{"formula": "ZnS (zinc sulfide)", "sg": "P63mc, #186", "case": "+0.75% uniaxial strain along [1-100]", "experimental value": "unstrained ZnS (16-layer polytype, P63mc): volume 19.78 Å³/atom (diffraction)", "xc": "DFT-PBEsol", "volume [Å³/atom]": 19}
{"formula": "ZrPt7", "sg": "Fm-3m, #225", "xc": "MACE-MPA-0 (machine-learned potential)", "volume [Å³/atom]": 16}